Task: estimate the LDA result for Ti$_{3}$Pb$_{2}$S$_{2}$ (R-3m, rhombohedral).
Answer: lowest zone-centre optic mode frequency (negative when imaginary) 59.12 cm-1

Q: What does PBEsol give for CuGaSTe (R3m, rhombohedral) (+2% uniaxial strain along [0001], other dimensions held) (remark: doubtful)?
A: The shortest S–neighbor distance in the first coordination shell is 2.227 Å.

Task: estimate the r2SCAN result for YAl$_{3}$N$_{4}$ (Cmmm, orthorhombic).
Answer: average volume per atom 10.0 A^3/atom

Q: What does PBEsol give for MnNiZn$_{2}$ (P4/mmm, tetragonal)?
A: The net magnetization is 0.67 μB per atom.

Task: estimate the LDA result for hexagonal WSi$_{2}$ (P6$_{2}$22, hexagonal).
Answer: lowest zone-centre optic mode frequency (negative when imaginary) 157.4 cm-1

Q: What does LDA give for HfNbN$_{2}$ (P3m1, trigonal)?
A: The average volume per atom is 13.4 A^3/atom.

Task: estimate the rev-vdW-DF2 result for HfSSe (P3m1, trigonal).
Answer: bulk modulus 36 GPa

Task: estimate the LDA result for Ba$_{2}$TiSnO$_{6}$ (P4/mmm, tetragonal).
Answer: effective mass of electrons 0.27 m0

Q: What does PBEsol give for KPb$_{2}$Br$_{5}$ (I4/mcm, tetragonal) (remark: doubtful: it includes the strain energy of another functional's geometry)?
A: The formation energy per atom is -1.26 eV/atom.

Task: estimate the LDA result for BN (P-6m2, hexagonal) (+2% biaxial strain in the (0001) plane).
Answer: elastic strain energy 23.09 meV atom⁻¹ and average in-plane stress (tensile positive) 20.29 GPa

Task: estimate the PBE+D3(BJ) result for W$_{2}$S$_{3}$Te (Pmc2$_{1}$, orthorhombic) (-3.6% uniaxial strain along [100], other dimensions held).
Answer: elastic strain energy 18.95 meV atom⁻¹ and uniaxial stress (tension positive) -9.094 GPa

Q: What does PBEsol give for ScGaO$_{3}$ (R3c, rhombohedral) (remark: doubtful)?
A: The harmonic average of the effective mass of holes over crystal directions is 1.984 m0.

Task: estimate the PET-OMAD-S (machine-learned potential) result for Cd2Zn3S4Se (R3m).
Answer: average volume per atom 22.0 A^3/atom

Task: estimate the PBEsol result for Ti3VO8 (C222) (-3% uniaxial strain along [100]).
Answer: maximum local spin moment 0.840 Bohr magnetons, elastic strain energy 5.210 meV atom⁻¹ and uniaxial stress (tension positive) -4.800 GPa

Q: What does PBE give for Ta (Fm-3m, cubic)?
A: The D$_{calc}$ is 15.93 g/cc, the average nearest-neighbor distance ⟨d$_{NN}$⟩ is 2.988 Å, the lattice parameter along the a axis is 4.225 Å and the average Ta-site bond length (12 nearest neighbors) is 2.988 Å.
When Ta (cubic, Im-3m) is measured, the density is 16.6 g/cm³.

Task: estimate the PBEsol result for rock-salt PbTe (Fm-3m).
Answer: lattice parameter along the a axis 6.443 Å, D$_{calc}$ 8.314 g/cc and average nearest-neighbor distance ⟨d$_{NN}$⟩ 3.222 Å
Measurements on it find a = 6.452 Å (300 K) and a density of 8.16 g/cm³ (given as specific gravity).

Task: estimate the r2SCAN result for hcp Ag.
Answer: near-Fermi-level density of states (DOS, window half-width ≈ 0.2 eV) 0.274 states/eV per atom and Fermi velocity averaged over the Fermi surface 13.94 10⁵ m/s

Q: What does SevenNet-l3i5 (machine-learned potential) give for Al$_{5}$P$_{2}$As$_{3}$ (R3m, rhombohedral)?
A: The elastic stiffness constant C$_{44}$ is 30.15 GPa.

Q: What does PBEsol give for Pt3Al4 (C2/m)?
A: The mean first-shell distance ⟨R⟩ for the Pt site is 2.669 Å.

Task: estimate the PBEsol result for HfZrSi$_{2}$O$_{8}$ (I-4m2, tetragonal) (+2% biaxial strain in the (110) plane).
Answer: out-of-plane strain normal to (110) -2.349 %

Task: estimate the PBEsol result for GeAl (Cmmm, orthorhombic).
Answer: near-Fermi-level density of states (DOS, window half-width ≈ 0.2 eV) 0.438 states/eV per atom and Fermi velocity averaged over the Fermi surface 13.80 10⁵ m/s

Task: estimate the PET-OMat-S (machine-learned potential) result for FeB-type LaSi (at 2 GPa).
Answer: average volume per atom 24.9 A^3/atom
As measured, LaSi (Pnma) at ambient pressure has a volume of 25.16 Å³/atom (diffraction).

Task: estimate the SCAN result for TaMoSe$_{2}$Te$_{2}$ (P-6m2, hexagonal) (+3.6% biaxial strain in the (0001) plane, other dimensions held).
Answer: near-Fermi-level density of states (DOS, window half-width ≈ 0.2 eV) 0.554 states/eV per atom

Task: estimate the r2SCAN result for Ba2GaTaO6 (P4/mmm) (+2.4% biaxial strain in the (100) plane).
Answer: average volume per atom 13.7 A^3/atom

Q: What does PBEsol give for Sr$_{2}$HfMnO$_{6}$ (P4/mmm, tetragonal) (+1.5% uniaxial strain along [100]) (remark: not the ground state)?
A: The c-axis lattice parameter is 7.774 Å, the D$_{calc}$ is 6.695 g/cc, the average nearest-neighbor distance ⟨d$_{NN}$⟩ is 2.088 Å, the shortest O–neighbor distance in the first coordination shell is 1.829 Å, the maximum distance from O to its first-shell neighbors is 2.058 Å and the avg. transverse strain ε$_{T}$ is -0.272 %.

Task: estimate the GLLB-SC result for ZnSiN$_{2}$ (P3m1, trigonal).
Answer: calculated energy band gap 1.92 eV

Task: estimate the MACE-MPA-0 (machine-learned potential) result for ScV$_{3}$As$_{5}$ (P-62m, hexagonal) (remark: without LO-TO splitting).
Answer: top zone-centre optical mode 238 cm-1

Q: What does PET-OMat-S (machine-learned potential) give for Na2CoSnO4 (C2/m)?
A: The G$_{VRH}$ is 57.10 GPa, the isotropic Young's modulus in the Voigt–Reuss–Hill (VRH) scheme is 143.4 GPa, the Poisson's ratio from the Hill-averaged bulk and shear moduli is 0.256, the polycrystalline longitudinal sound velocity is 5.870 km/s, the aggregate shear-wave velocity V$_{S}$ is 3.362 km/s and the Debye characteristic temperature from elastic data is 488.2 K.

Q: What does r2SCAN+rVV10 give for ScNbPb2F6 (Amm2)?
A: The average volume per atom is 15.8 A^3/atom.

Q: What does r2SCAN give for Zn$_{5}$S$_{4}$Se (Imm2, orthorhombic)?
A: The effective mass of electrons is 0.18 m0.

Task: estimate the LDA (VWN) result for Rb$_{2}$AgBiCl$_{6}$ (Fm-3m, cubic).
Answer: harmonic average of the effective mass of holes over crystal directions 0.405 m0

Q: What does PBEsol give for CSi$_{2}$ (Cm, monoclinic)?
A: The average volume per atom is 13.0 A^3/atom.